Computed values

crystal, symmetry, case, theory, remark, result, experiment
monoclinic CuMgO2, Pm, -, PBE+U, -, magnetization M 0.2 μ_B/atom, -
tetragonal copper(II) sulfide (CuS), P42/mmc, -, MACE-MPA-0 (machine-learned potential), without LO-TO splitting, highest-frequency Γ mode without LO–TO splitting 303 cm-1, "CuS (P63/mmc): highest zone-centre phonon = 475 cm⁻¹ (film, Raman spectroscopy)"
monoclinic O4SeZr, P2/m, at 7.5 GPa, DFT (PBEsol), -, unit-cell edge length a 4.722 Å; cell length b 3.164 Å; c 4.698 Å; crystallographic density D_x 5.542 g/cm3; mean nearest-neighbour (NN) spacing 2.013 Å; Zr-site bond length averaged over the 6 nearest neighbours 2.064 Å, -
rhombohedral AlAsIn3Sb3, R3m, -, r2SCAN meta-GGA, -, formation energy -0.3 eV/atom, -
trigonal CdPbSSe, P3m1, -, PBE0, -, calculated minimum vertical band gap 2.612 eV, -
cubic zinc tungstate (ZnWO4), F-43m, -, r2SCAN meta-GGA, -, calculated band gap E_g 5.5 eV, -
columbite-type tin dioxide, -, -, r2SCANh, -, calculated minimum vertical band gap 2.834 eV, "SnO2 (Pbcn): band gap = 3.74 eV (film, optical transmission)"
cubic AsMnPt, F-43m, -, DFT (PBE), -, density of states N(E) averaged over approximately E_F ± 0.2 eV 0.263 states/eV per atom; average band velocity magnitude at E_F 6.443 10⁵ m/s; degree of spin polarisation around E_F 90.18 %; maximum atom-resolved spin moment 3.669 Bohr magnetons, -